crystal & symmetry & system & method & result & observed \\
\hline
monoclinic KSb & P21/c, monoclinic & on the r2SCAN+rVV10 structure & G0W0 from HSE06 & theoretical band gap Eg 1.62 eV & band gap 0.9 eV \\
1T-NiTe2 & P-3m1, trigonal & - & BEEF-vdW & atomic volume 24.2 Å³ per atom & volume 22.94 Å³/atom (diffraction) \\
hexagonal ReB2 & P63/mmc & - & PET-OMat (a learned potential that was trained on PBE), at its own relaxed structure and not DFT's & atomic volume 9.2 Å³ per atom & volume 9.08 Å³/atom (diffraction) \\
MnWO4 & P2/c & - & revPBE & stiffness matrix element C33 235 GPa; stiffness matrix element C44 46.6 GPa; stiffness matrix element C66 13.2 GPa & - \\